{"formula": "TiZr8", "sg": "P6/mmm", "xc": "r2SCAN+SOC", "mean density of states in a window of roughly ±0.2 eV centred on E_F [states/eV per atom]": 0.918}
{"formula": "MoCr5AlGa", "sg": "Pmm2", "case": "+2.4% biaxial strain in the (001) plane, other dimensions held", "xc": "r2SCAN", "mean density of states in a window of roughly ±0.2 eV centred on E_F [states/eV per atom]": 0.657, "energy relative to the unstrained structure [meV per atom]": 22.29, "average of the two in-plane principal stresses (tension taken as positive) [GPa]": 11.37}
{"formula": "Ta3Ru4Zn", "sg": "R-3m", "case": "on the lattice of V3Ru4Zn", "xc": "HSE06", "mean density of states in a window of roughly ±0.2 eV centred on E_F [states/eV per atom]": 0.184}
{"formula": "La2NiO4", "sg": "I4/mmm", "case": "+1.8% shear strain between [100] and [001]", "xc": "r2SCAN", "remark": "not the ground state", "mean density of states in a window of roughly ±0.2 eV centred on E_F [states/eV per atom]": 0.035, "spin polarization around the Fermi energy [%]": 38.97, "largest on-site spin moment [μ_B]": 1.659, "energy relative to the unstrained structure [meV per atom]": 0.982, "shear stress [GPa]": 1.300, "experiment": "unstrained La2NiO4 (P42/ncm): ordered moment 1.7 μB (for Ni, roughly)"}
{"formula": "In7Te", "sg": "Fm-3m", "case": "+0.8% uniaxial strain along [111]", "xc": "PBEsol", "remark": "doubtful: the k-mesh, or the interpolation on it, may be too coarse", "mean density of states in a window of roughly ±0.2 eV centred on E_F [states/eV per atom]": 0.381, "energy relative to the unstrained structure [meV per atom]": 0.351, "uniaxial stress (tension positive) [GPa]": 0.512}
{"formula": "Ca4AgO5", "sg": "I4/m", "xc": "r2SCAN", "mean density of states in a window of roughly ±0.2 eV centred on E_F [states/eV per atom]": 0.488}
{"formula": "BaMg2AgSi", "sg": "I4mm", "case": "+1% biaxial strain in the (001) plane", "xc": "PBEsol", "remark": "doubtful: the average over energy may be far from the value at the Fermi level itself, and can even change the other way", "mean density of states in a window of roughly ±0.2 eV centred on E_F [states/eV per atom]": 0.441}
{"formula": "TiPt2Al", "sg": "P4/mmm", "xc": "LDA", "mean density of states in a window of roughly ±0.2 eV centred on E_F [states/eV per atom]": 0.735, "average v_F [10⁵ m/s]": 3.499}
{"formula": "Y4Al5Zn", "sg": "Amm2", "xc": "r2SCAN", "mean density of states in a window of roughly ±0.2 eV centred on E_F [states/eV per atom]": 0.719}
{"formula": "Hf4BP3", "sg": "Pm-3m", "case": "at 3 GPa", "xc": "PBEsol+SOC", "mean density of states in a window of roughly ±0.2 eV centred on E_F [states/eV per atom]": 0.364}
{"formula": "Zr2HgAl", "sg": "Amm2", "xc": "r2SCAN", "mean density of states in a window of roughly ±0.2 eV centred on E_F [states/eV per atom]": 0.806, "average v_F [10⁵ m/s]": 3.720, "energy relative to the P4/mmm phase [meV per atom]": 46.93}
{"formula": "HfRh5", "sg": "Cmmm", "xc": "LDA (VWN)", "mean density of states in a window of roughly ±0.2 eV centred on E_F [states/eV per atom]": 1.152}